* Sc<sub>4</sub>Sb<sub>3</sub>Se (space group Cmmm, no. 65), (010) slab: r²SCAN+rVV10 surface energy 0.7 J m-2
* CsNiFeF<sub>6</sub> (space group Imma, no. 74): r²SCAN+U maximum local magnetic moment 4.07 Bohr magnetons, μ<sub>0M</sub> 0.25 T, magnetic energy difference ΔE = E<sub>other</sub> − E<sub>FM</sub> (lowest-energy other order) -43 meV per magnetic atom
* CsFeCl<sub>4</sub> (cesium tetrachloroferrate(III)) (space group Pnma, no. 62): r²SCAN+U+rVV10 volume per atom 32 A^3/atom [lab value: volume = 32.85 Å³/atom (diffraction)]
* La36NbW5O72 (space group P-1): hybrid DFT (HSE06) calculated energy band gap 0.0 eV
* Bi3SnS6 (space group Cmc21), (131) surface: r²SCAN+rVV10 surface energy 0.4 J m-2
* anti-CdI2-type tantalum hemicarbide: DFT (r2SCAN) K<sub>0</sub> 273 GPa
* NbMo (space group Cmmm), (010) surface, sites: 2: RPA, on RPBE's structures CO adsorption energy E<sub>ads</sub> calculated within the random-phase approximation (RPA) -1.79 eV
* Zr<sub>4</sub>MoC<sub>5</sub> (space group R-3m, no. 166): DFT-PBEsol E<sub>f</sub> -0.7 eV per atom
* CuFeSe<sub>2</sub> (copper iron selenide) (space group P-42m, no. 111), (210) slab: DFT (r2SCAN) surface energy 0.6 J m-2
* ZrRhCu (space group Cmcm), (021) surface: DFT (r2SCAN) vacuum work function 3.5 eV
* RhSbSe (space group P2<sub>1</sub>3, no. 198): hybrid DFT (HSE06) B (HSE06) 130 GPa, modulus of rigidity from HSE06 80 GPa, modulus of elasticity (HSE06) 200 GPa
* Pr6GeN4 (space group Cmcm): DFT (r2SCAN) ρ 7.09 g/cm3, E<sub>compound</sub> − E<sub>competing</sub> phases 11 meV atom⁻¹, Fermi-level density of states 0.31 per eV per atom
* MoZn<sub>3</sub> (space group Pm-3m, no. 221): DFT (r2SCAN) K<sub>0</sub> 154 GPa
* BaAl<sub>4</sub>O<sub>7</sub> (space group Pnma, no. 62): DFT (r2SCAN) electronic part of the relative permittivity (ε<sub>el</sub>) 2.79, wavenumber of the lowest optical phonon at the Γ point 43 cm-1, highest phonon frequency at Γ with the non-analytical term correction 985 cm-1
* Zr<sub>6</sub>N<sub>5</sub> (space group C2/m, no. 12): DFT (r2SCAN) E<sub>f</sub> -1.8 eV per atom
* NiCu<sub>3</sub> (space group Cmmm, no. 65): DFT (r2SCAN) (remark: the magnetic order is undecided) net magnetic moment μ 0.1 μ_B/atom
* Ag2Au2Zn (space group C2/c): DFT (r2SCAN) calculated energy band gap 0.0 eV
* ordered Sc<sub>0.5</sub>Al<sub>0.5</sub>N (space group Pna2<sub>1</sub>, no. 33): hybrid DFT (HSE06) calculated direct band gap 4.33 eV
* Zr<sub>5</sub>C<sub>4</sub> (space group R-3m, no. 166), Au in dilute solid solution: DFT (r2SCAN) ΔH<sub>sol</sub>(Au) 1.30 eV, solution energy of Au referenced to its chemical potential at saturation 2.53 eV, misfit volume of Au 14.0 Å³
* Sr<sub>2</sub>CuN<sub>2</sub> (space group I4/mmm, no. 139), (110) slab: r²SCAN+rVV10 vacuum work function 3.0 eV
* Ti<sub>3</sub>SbN (space group Cmcm, no. 63), (130) slab: DFT (r2SCAN) H adsorption energy (r2SCAN) -1.279 eV
* NiRhBi<sub>2</sub> (space group P-3m1, no. 164): DFT (r2SCAN) net magnetic moment μ 0.0 μ_B/atom
* Fe7Ni5 (space group Cmmm): DFT (r2SCAN) (remark: 46% if the elements aren't told apart) surface area fraction of the dominant form on the equilibrium crystal shape 23 %
* AgInTeSe (space group I2<sub>1</sub>2<sub>1</sub>2<sub>1</sub>, no. 24): r²SCAN+rVV10 volume per atom 30 A^3/atom